When interstitial Li in alacranite (As8S9) [P2/c] is calculated with r2SCAN+rVV10, against HSE06's band edges, the donor transition level below the conduction band minimum is 0.45 eV, the acceptor level above the VBM is 2.08 eV and the distance of the deepest charge transition level from the closer band edge is 0.45 eV.

We ran r2SCAN+rVV10 on PdCu$_2$Te$_6$(10$\bar{1}$1) surface [No. 162] and found that its work function is 4.94 eV.

Measurements on Li2SnTeO6 (Pnn2) find a volume of 10.89 Å³/atom (diffraction). When Li2SnTeO6 [Pnn2] is calculated with r2SCAN+rVV10, the mean atomic volume is 10.8 Å^3/atom.

We ran r2SCAN+rVV10 on Ga$_5$V$_2$ [No. 127] and found that its mass density is 7.00 g/cm^3, its atomization energy per atom is 3.89 eV/atom and its electronic density of states at the Fermi level N(E$_F$) is 0.194 per eV per atom.

When Cd$_4$HgTe$_5$ [No. 82] is calculated with r2SCAN meta-GGA, the mass density is 6.06 g/cm^3, the formation energy with respect to competing phases is 3 meV/atom and the atomization energy per atom is 2.10 eV/atom.

We ran r2SCAN+rVV10 on Y$_2$Se$_5$O$_{13}$ [No. 2] and found that its net spin moment is 0.00 Bohr magnetons per atom.

When Rh$_{48}$MoW$_{15}$ [No. 42] is calculated with r2SCAN meta-GGA, the G is 146 GPa and the elastic modulus (E) is 380 GPa.

When SrTlCl$_3$ [No. 63] is calculated with r2SCAN+rVV10, the equilibrium crystal shape (ECS) elongation is 1.2, the particle flatness (Wulff model) is 1.385, the Wulff area fraction of the main facet family is 29 %, the mean surface energy of the equilibrium morphology is 0.31 J m⁻², the formation energy at a particle size of 5 nm is -2.131 eV/atom and the Wadell sphericity of the Wulff polyhedron is 0.89.

We ran r2SCAN meta-GGA on RhNb(20$\bar{1}$) surface [No. 10] and found that its surface energy σ is 2.21 J m⁻².

We ran RPBE on Cu$_5$Ni$_5$Ce$_2$(001) surface [No. 47] and found that its adsorption energy of atomic hydrogen at the GGA-RPBE level is -0.58 eV, its RPBE-calculated adsorption energy E$_{ads}$ for CH$_3$ is 0.25 eV and its RPBE ΔΔE_ads (H − CH$_3$) is -0.83 eV.

When neutral V$_\text{W}$ in WMgO$_4$ [No. 12] is calculated with r2SCAN meta-GGA, the net magnetic moment of the vacancy supercell relative to the pristine supercell is 0.00 μB.

We ran the study of adsorption in BEEF-vdW (on RPBE's structures) on the (11-21) surface of C40 VSi2 [P6422] and found that its BEEF-vdW ensemble uncertainty in the H adsorption energy is 0.06 eV, its BEEF-vdW ensemble standard deviation of the CH$_3$ adsorption energy is 0.11 eV and its BEEF-vdW ensemble uncertainty in the adsorption energy difference between H and CH$_3$ is 0.12 eV.

We ran r2SCAN+rVV10 on CsMg4P3 [P4/mmm] and found that its mean atomic volume is 24.8 Å^3/atom.

When Ti$_5$Mg$_2$C$_3$ [No. 166] is calculated with r2SCAN meta-GGA, the equilibrium crystal shape (ECS) elongation is 1, the particle flatness (Wulff model) is 1.28, the Wulff area fraction of the main facet family is 29.1 %, the mean surface energy of the equilibrium morphology is 1.79 J m⁻², the formation energy at a particle size of 5 nm is -0.432 eV/atom and the Wadell sphericity of the Wulff polyhedron is 0.91.

When Al$_8$Fe$_4$Sc [No. 139] is calculated with r2SCAN meta-GGA, the G is 90 GPa and the elastic modulus (E) is 218 GPa.

We ran r2SCAN meta-GGA on Ag$_3$Pd$_2$Sr(20$\bar{2}$1) surface [No. 191] and found that its work function is 3.60 eV.

We ran r2SCAN0 on PtPdF$_6$ [No. 148] and found that its calculated smallest direct gap is 4.93 eV, its mass density is 6.59 g/cm^3 and its formation energy with respect to competing phases is -105 meV/atom.

When MgCr2F12 [R-3] is calculated with r2SCAN+rVV10, the interlayer sliding barrier is 1.40 meV/Å^2 and the sliding energy barrier (higher value if there are two interlayer gaps) is 1.40 meV/Å^2.

We ran RPBE on Ga$_2$CuBa(010) surface [No. 63] (remark: relaxed again to a volume 9% larger than its try's) and found that its adsorption energy of atomic carbon at the GGA-RPBE level is 3.48 eV.

We ran r2SCAN+rVV10 on Ba2HfO4 [I4/mmm] (no spin) and found that its mean atomic volume is 16.5 Å^3/atom.

When IrPtCa$_2$O$_6$ [No. 14] is calculated with r2SCAN meta-GGA, the formation energy per atom is -1.80 eV/atom.

When Li$_2$RbPTe$_4$ [No. 121] (start: r²SCAN) is calculated with G0W0@r2SCAN, the minimum over k of E$_c$(k) − E$_v$(k) in r2SCAN-based G0W0 is 1.50 eV and the smallest vertical gap minus band gap by single-shot GW on r2SCAN orbitals is 0.00 eV.

When HfN (Fm-3m) is measured, the shear modulus is 174 GPa (rock salt) and the Young's modulus is 530 GPa (fcc). We ran r2SCAN+rVV10 on rocksalt HfN [No. 225] and found that its G is 168 GPa and its elastic modulus (E) is 422 GPa.

When Ti$_2$PbO$_6$ [No. 60] is calculated with DD-r2SCANH with spin-orbit coupling, the calculated E$_{gap}$ is 3.50 eV.

We ran DD-RSH-CAM with spin-orbit coupling on Li$_2$GeS$_3$ [No. 169] and found that its calculated DD-RSH-CAM minimum direct gap minus fundamental gap is 0.00 eV.

We ran HSE06 with spin-orbit coupling where it matters, at 300 K on Zn$_2$GeSiN$_4$ [No. 4] and found that its n-type DOS effective mass m$_d$* at the HSE06 level is 0.29 m_0.

We ran r2SCAN+U on WMn$_7$Li$_{16}$Te$_8$O$_{48}$ [No. 1] and found that its formation energy per atom is -1.78 eV/atom.

When KSbClF$_3$ [No. 61] is calculated with PBE0, the formation energy per atom is -2.33 eV/atom.

When ZnP2 (P21/c) is measured, the band gap is 1.6 eV (beta, monoclinic, exciton optical spectroscopy). We ran HSE06 hybrid DFT on black ZnP$_2$ and found that its calculated E$_{gap}$ is 1.44 eV.

We ran DFT (PBEsol) on Ni$_3$Pr$_2$Ge$_5$ [No. 72] and found that its G is 65 GPa and its elastic modulus (E) is 165 GPa.

We ran HSE06 hybrid DFT on Zn$_2$Cd$_2$TeSe$_3$ [No. 5] and found that its calculated smallest direct gap is 1.70 eV, its calculated energy gap including spin-orbit interaction is 1.53 eV, its mass density is 5.47 g/cm^3 and its formation energy with respect to competing phases is 27 meV/atom.

We ran the study of adsorption in HSE06 (starting from r2SCAN's structures) on the (110) surface of WTe3O12 [P-1] and found that its H adsorption energy (HSE06) is -2.37 eV.